{"formula": "quaternary Heusler MnCoNiSn", "xc": "LDA+SOC", "net magnetic moment μ [μB/atom]": 1.2, "experiment": "saturation moment per atom = 1.2 μB (5 K, magnetisation isotherm to 50 kOe)"}
{"formula": "MnCd3Te4", "sg": "P-43m, no. 215", "xc": "DFT (PBEsol)", "remark": "not the ground state", "net magnetic moment μ [μB/atom]": 0.6}
{"formula": "HfMnAuRh", "sg": "F-43m, no. 216", "xc": "SCAN", "net magnetic moment μ [μB/atom]": 1.2}
{"formula": "Mn3Si (trimanganese silicide)", "sg": "Pm-3m, no. 221", "xc": "r²SCAN+rVV10", "net magnetic moment μ [μB/atom]": 1.8}
{"formula": "TiCo2Pt", "sg": "P4/mmm, no. 123", "xc": "hybrid DFT (HSE06)", "remark": "doubtful", "net magnetic moment μ [μB/atom]": 0.5}
{"formula": "CaVO2", "sg": "R-3m", "xc": "DFT (PBEsol)", "remark": "not the ground state", "net magnetic moment μ [μB/atom]": 0.7}
{"formula": "LuCoPO", "sg": "P4/nmm, no. 129", "case": "+0.75% biaxial strain parallel to (001)", "xc": "rMS-RPBEl", "net magnetic moment μ [μB/atom]": 0.1}
{"formula": "VZn3", "sg": "P63/mmc", "xc": "DFT (PBEsol)", "net magnetic moment μ [μB/atom]": 0.2}
{"formula": "CoAu5", "sg": "Cmmm, no. 65", "xc": "LDA+SOC", "remark": "not the ground state", "net magnetic moment μ [μB/atom]": 0.3}
{"formula": "LaEuPo2", "sg": "P4/mmm, no. 123", "case": "shear strain of +2.25% between the [001] and [100] directions", "xc": "PBEsol+SOC", "net magnetic moment μ [μB/atom]": 1.7}
{"formula": "CaMnF6", "sg": "R-3m", "case": "on the lattice of SrMnF6", "xc": "vdW-DF-C09", "net magnetic moment μ [μB/atom]": 0.4}
{"formula": "TiFe2Ga", "sg": "Fm-3m, no. 225", "xc": "DFT (r2SCAN)", "net magnetic moment μ [μB/atom]": 0.2}
{"formula": "Fe3Mo3Pt2", "sg": "R32", "xc": "DFT (r2SCAN)", "remark": "doubtful: it relaxed to a cell whose proportions differ from the given one's by over 8%", "net magnetic moment μ [μB/atom]": 0.9}
{"formula": "Zn2MnI6", "sg": "P-31m", "xc": "HISS", "net magnetic moment μ [μB/atom]": 0.6}
{"formula": "In2MnCuF6", "sg": "Fm-3m", "xc": "rev-vdW-DF2", "net magnetic moment μ [μB/atom]": 0.4}
{"formula": "LiReCl6", "sg": "C2/m", "xc": "r²SCAN+rVV10", "net magnetic moment μ [μB/atom]": 0.2}
{"formula": "FeNi2Te4", "sg": "C2/m, no. 12", "case": "(001) in-plane biaxial strain of +3%, no out-of-plane cell relaxation", "xc": "rMS-RPBEl", "net magnetic moment μ [μB/atom]": 0.3}
{"formula": "Na2MnSnSe4", "sg": "I-4, no. 82", "xc": "hybrid DFT (HSE06)", "remark": "doubtful: it relaxed to a cell whose proportions differ from the given one's by over 8%", "net magnetic moment μ [μB/atom]": 0.0}
{"formula": "CrAuSe4", "sg": "P2/m, no. 10", "xc": "mBEEF", "net magnetic moment μ [μB/atom]": 0.0}
{"formula": "Sr2Cr3As2O2", "sg": "I-4m2", "case": "-3% biaxial strain in the (001) plane", "xc": "PBEsol+SOC", "net magnetic moment μ [μB/atom]": 0.4}
{"formula": "LiCrSe2", "sg": "R3m", "xc": "DFT (LDA)", "net magnetic moment μ [μB/atom]": 0.8}
{"formula": "ZnV2Te4", "sg": "C2/m, no. 12", "xc": "hybrid DFT (HSE06)", "net magnetic moment μ [μB/atom]": 0.6}
{"formula": "MgNbCo2", "sg": "P4/mmm", "xc": "r²SCAN-L", "net magnetic moment μ [μB/atom]": 0.3}
{"formula": "Cs2KCuF6", "sg": "Fm-3m", "xc": "OFR2", "net magnetic moment μ [μB/atom]": 0.2}
{"formula": "Rh2PtCoAl4", "sg": "R-3m, no. 166", "xc": "DFT (PBEsol)", "net magnetic moment μ [μB/atom]": 0.1}
{"formula": "SrCuO6I", "sg": "P312, no. 149", "case": "[1-100] axis strained uniaxially by +1.5%", "xc": "hybrid DFT (HSE06)", "remark": "doubtful: two programs disagree under PBEsol", "net magnetic moment μ [μB/atom]": 0.2}
{"formula": "NiC2N2SeS", "sg": "Cm, no. 8", "xc": "PBEsol+SOC", "net magnetic moment μ [μB/atom]": 0.3}
{"formula": "Ru2Co", "sg": "C2/c, no. 15", "xc": "r²SCAN+rVV10", "net magnetic moment μ [μB/atom]": 0.5}
{"formula": "Re3S3Se2Te", "sg": "P3m1", "xc": "rVV10+SOC", "net magnetic moment μ [μB/atom]": 0.1}
{"formula": "Ti3Mg2", "sg": "R-3m, no. 166", "case": "-2.4% biaxial strain parallel to (0001)", "xc": "LDA+SOC", "net magnetic moment μ [μB/atom]": 0.3}
{"formula": "Nb2Fe", "sg": "P-3m1, no. 164", "case": "constrained to the Nb2Ru lattice", "xc": "DFT (PBEsol)", "net magnetic moment μ [μB/atom]": 0.2}
{"formula": "Ba4MnZn3Ge4", "sg": "I-42m, no. 121", "xc": "DFT (PBEsol)", "net magnetic moment μ [μB/atom]": 0.4}